Calculated properties

Q: What does PBEsol give for half-Heusler NbFeSb?
A: The lattice thermal conductivity at 300 K, averaged over x, y and z is 28.30 W/m-K and the average κ_L at 300 K (isotopically pure) is 28.57 W/m-K.
Experiment gives it a thermal conductivity of 14 W/(m K) (polycrystal, 295 K, laser flash).

Q: What does MACE-MPA-0 (machine-learned potential) give for LuSbO₄ (I4₁/a) (remark: doubtful: the cell is unstable against strain in DFT)?
A: The c11 is 291.0 GPa, the c12 is 135.8 GPa, the c13 is 81.22 GPa, the c33 is 234.4 GPa and the c44 is 28.87 GPa.

Task: estimate the HSE06 result for TaW₃CN₃ (Pmm2).
Answer: N(E) within ~0.2 eV of E_F 0.317 states/eV per atom

Q: What does AM05 give for MgCdHg₂S₄ (Pm) (remark: doubtful: it includes the strain energy of another functional's geometry)?
A: The heat of formation is -0.54 eV/atom.